* BSe (boron monoselenide) [P63/mmc, hexagonal]: HSE06+D3 average volume per atom 15.4 A^3/atom
* Cd3Te2S [Cmc21, orthorhombic]: G0W0 with spin-orbit coupling computed E_g 1.74 eV
* BeAl2C2 [I-42d, tetragonal]: r²SCAN density 2.90 g/cc, ΔE vs. competing phases -6 meV/atom, cohesive energy E_c 5.49 eV/atom
* Ba2PbInO6 [Fm-3m]: r²SCAN+rVV10 density 7.58 g/cc, ΔE vs. competing phases 75 meV/atom, cohesive energy E_c 4.76 eV/atom, DOS(E_F) 0.51 per eV per atom
* CuZn2GaS4 [P2221, orthorhombic]: r²SCAN average volume per atom 19.1 A^3/atom [expt.: CuZn2GaS4 (I-42m): volume = 19.03 Å³/atom (299 K, diffraction)]
* Y2ZnO2 [I4/mmm]: r²SCAN, from the optical spectrum plasma frequency of the Drude term 4.58 eV
* rhombohedral barium titanium oxide: r²SCAN hydrostatic piezoelectric coefficient d_h 23.5 pC/N, lowest eigenvalue of the piezoelectric strain tensor d_3jk (field along polar axis 3) 5.3 pC/N, highest piezoelectric charge constant in shear 330.1 pC/N, max. thickness-shear k² 78.5 %
* Gd2CdO4 [Fd-3m, cubic]: r²SCAN net magnetization 0.00 μ_B/atom
* Sc20Zr7N26 [Fm-3m, cubic]: r²SCAN second-largest principal plasma energy ħω_p as a fraction of the largest 1, flat-surface solar absorptance 54 %, visible light transmission (VLT) at 200 nm film thickness 7 %, −ε_1/ε_2 at 555 nm 0.00, reflectance R at λ = 555 nm 8 %, polarization-dependent reflectance difference (555 nm) 0 points
* TaVO5 [Pnma, orthorhombic]: r²SCAN+D4 density 4.52 g/cc, ΔE vs. competing phases -25 meV/atom
* GeOCl2 [Pna21, orthorhombic]: HSE net magnetization 0.00 μ_B/atom
* CaPb5 [P-3m1, trigonal]: r²SCAN formation energy -0.25 eV/atom
* NaGaSnN2(10-11) [P63mc, hexagonal]: r²SCAN (remark: may be polar) surface energy per unit area 1.41 J m⁻²
* NiVOSeBr [Pmmn, orthorhombic]: r²SCAN average volume per atom 19.0 A^3/atom
* VB (vanadium monoboride) [I41/amd, tetragonal]: r²SCAN net magnetization 0.00 μ_B/atom
* Mg5PdSi [P4/mmm, tetragonal]: r²SCAN formation energy -0.26 eV/atom
* Rb3MoN3 [C2/m]: HSE net magnetization 0.00 μ_B/atom
* CuAu-ordered Ga2AsP [P-4m2]: Boltzmann equation in r²SCAN proportion of κ_L due to wave-like phonon tunnelling at 300 K (Boltzmann equation, r2SCAN) 0.00 %, max-to-min anisotropy ratio of the phonon thermal conductivity at 300 K from r²SCAN BTE calculations 1.18, r2SCAN BTE phonon thermal conductivity κ_ph in the direction of poorest heat conduction at 300 K 40.13 W m⁻¹ K⁻¹, mean relative spectral width of the phonon modes at 300 K from Boltzmann transport theory at the r²SCAN level 0.50 %, average κ_L at 300 K (BTE, r2SCAN) 45.02 W m⁻¹ K⁻¹ [expt.: GaP0.5As0.5 (alloy, F-43m): thermal conductivity = 0.14 W/(cm K) (polycrystal, 273 K, Te-, Se- or Si-doped, n = 2-4e18 cm-3)]
* AgBTe2 [I-42d, tetragonal]: HSE06+D3 electronic contribution to the dielectric constant 9.32, minimum optical phonon frequency at q = 0 28 cm^-1, ω_max(Γ) with LO–TO splitting 576 cm^-1
* ZrMnB4 [P6/mmm]: r²SCAN maximum local magnetic moment 2.90 μ_B, magnetisation μ_0M 0.00 T, absolute spin polarisation at the Fermi level 0.00 %, energy gain of the FM state over the most stable alternative spin configuration -19 meV per magnetic atom
* ZnSb2 [I41/amd, tetragonal]: Boltzmann equation in r²SCAN proportion of κ_L due to wave-like phonon tunnelling at 300 K (Boltzmann equation, r2SCAN) 1.05 %, mean relative spectral width of the phonon modes at 300 K from Boltzmann transport theory at the r²SCAN level 0.88 %
* ZnGeTeO6 [P312, trigonal]: r²SCAN, Reuss's bound at 300 K B_R (300 K, r2SCAN) 135.4 GPa
* Zn3P2 (zinc phosphide) [I-42d, tetragonal]: r²SCAN formation energy -0.22 eV/atom [expt.: Zn3P2 (P42/nmc): formation enthalpy = -38 kcal/mol, or -0.33 eV/atom (298 K)]
* ilmenite-type magnesium metastannate [R-3, rhombohedral]: r²SCAN electronic part of the relative permittivity at the r²SCAN level 3.57